Simulation summary

formula  space group  functional  remark  E$_{form}$ [eV per atom]  measured
lautite (CuAsS)  Pnma  DFT-HSE06  doubtful: it includes the strain energy of another functional's geometry  -0.3  formation enthalpy = -64.3 kJ/mol (at 298 K, by electromotive force measurements)